First-principles data

compound	symmetry	system	functional	remark	result	experiment
BaCaMg4P4	P2/m	+2% isotropic strain within the (100) plane	DFT (r2SCAN)	-	hole conductivity effective mass (directional harmonic mean) 0.385 m_e; total energy per atom referenced to zero strain 7.249 meV per atom; half-trace of the in-plane stress tensor (compression negative) 2.444 GPa	-
K3SbTe4	R3c	uniaxially strained by -0.8% along [11-20]	DFT (PBE)	-	hole conductivity effective mass (directional harmonic mean) 0.936 m_e; total energy per atom referenced to zero strain 0.034 meV per atom; axial stress under uniaxial loading (tensile positive) -0.029 GPa	-
TiCuAl2	Imm2	+3% uniaxial strain along [010]	DFT (PBE)	-	cell volume per atom 15.3 A^3/atom	-
MnHfO3	R3c	-	DFT (PBE)	-	enthalpy of formation -2.66 eV/atom	-
AgMn2TlO4	P63/mmc	-	PBE+U	-	net magnetic moment μ 0.96 μB per atom	-
TiAl	Pnma	-	PW91	-	cell volume per atom 16.3 A^3/atom	-
NaCl-type SrSe	-	uniaxially strained by -2.4% along [001]	DFT (PBEsol)	-	cell volume per atom 29.2 A^3/atom	unstrained SrSe (Fm-3m): volume = 30.23 Å³/atom (diffraction)
BaMoP2O8	C2/m	-	PET-OMat-S (machine-learned potential)	-	cell volume per atom 14.9 A^3/atom	volume = 14.06 Å³/atom (diffraction)
Ti3Si	P42/n	-	MACE-MPA-0 (machine-learned potential)	-	enthalpy of formation -0.50 eV/atom	-
GeBi2S2Te2	-	nanosheet, +3.2% in-plane uniaxial strain perpendicular to the shortest lattice vector	DFT (PBE)	doubtful	VBM depth below vacuum 5.61 eV	-
MoZrN2	P-6m2	constrained to the HfZrN2 lattice	DFT-LDA	-	DOS within ~0.2 eV of EF 0.670 states/eV per atom	-
Zr3GeO8	Pmmm	uniaxially strained by +3% along [010]	LAK	-	conduction-band effective mass 0.37 m_e	-
PbNb2S6	-	nanosheet	hybrid DFT (HSE06)	-	calculated electronic band gap 0.00 eV	-
Mg4GeSnO8	P3m1	-	SevenNet-0 (machine-learned potential)	-	enthalpy of formation -2.21 eV/atom	-
CaAl2	I4/mmm	-	MS2	-	cell volume per atom 22.2 A^3/atom	CaAl2 (Fd-3m): volume = 21.49 Å³/atom (diffraction)
HfZrNb2N4	Pmmm	+1.5% biaxial strain in the (100) plane	DFT (PBE)	-	cell volume per atom 11.5 A^3/atom	-
GdScO3	Pnma	+3% isotropic strain within the (001) plane	HSEsol	-	max. atomic spin moment ms 6.859 μB	-
ordered W0.5Mo0.5N	P63/mmc	+0.75% isotropic strain within the (0001) plane	DFT (PBEsol)	-	DOS within ~0.2 eV of EF 0.367 states/eV per atom	-
TaPt3SSe7	P3m1	-	rev-vdW-DF2	-	unit-cell parameter a 3.685 Å; unit-cell parameter c 21.73 Å; volumetric mass density 8.780 g/cc; nearest-neighbor distance averaged over all atoms 2.531 Å	-
RbW2O6	Fd-3m	-	DFT (PBE)	doubtful: it includes the strain energy of another functional's geometry	enthalpy of formation -2.25 eV/atom	-
ordered Mg0.25Cd0.75O	P3m1	uniaxially strained by +0.5% along [0001]	AM05	doubtful: the gap is so narrow that the bands may be crossed or inverted	calculated Eg (direct) 0.124 eV	-
layered alpha-LiAlO2	-	uniaxially strained by +1% along [0001]	r²SCAN+D3(BJ)	doubtful	lowest zone-centre optic mode frequency (negative when imaginary) 379.3 cm^-1	-
Sc2InGaO6	R3	23% unlike-species pairs, R3 ordering	DFT (PBE)	-	cell volume per atom 11.8 A^3/atom	-
sulvanite Cu3NbS4	P-43m	-	DFT (PBEsol)	-	bulk modulus K 46 GPa	-
Fe2Ni	I4/mmm	-1.6% isotropic strain within the (001) plane	DFT (PBE)	-	unit-cell parameter a 2.449 Å; unit-cell parameter c 11.25 Å; volumetric mass density 8.388 g/cc; nearest-neighbor distance averaged over all atoms 2.449 Å; shortest center-to-vertex distance in the Fe coordination polyhedron 2.449 Å; largest Fe–ligand distance in the first coordination shell 2.613 Å	-
Cu2ZnSnS4	I-42m	+0.8% uniaxial strain along [001]	DFT-LDA	-	cell volume per atom 19.2 A^3/atom	unstrained Cu2ZnSnS4 (I-4): volume = 20.02 Å³/atom (293 K, diffraction)
WMo3SeTe7	Pm	+2.4% biaxial strain in the (001) plane	DFT-LDA	-	DOS within ~0.4 eV of EF 0.400 states/eV per atom	-
LuNaSSe	I41md	-	PBE0+D3(BJ)-ATM	-	calculated Eg (direct) 3.579 eV	-
ordered Ge0.625Sn0.375	Pmm2	-	PET-MAD-S 1.6 (machine-learned potential)	-	enthalpy of formation 0.03 eV/atom	-
ZrGe2SiO8	P3	-	DFT (PBEsol)	-	enthalpy of formation -2.33 eV/atom	-
ordered SnS0.5Te0.5	Pm	+1.5% isotropic strain within the (010) plane	DFT (PBE)	-	cell volume per atom 32.5 A^3/atom	-
Fe3SSe2	P-6m2	-	DFT-LDA	-	net magnetic moment μ 1.15 μB per atom	-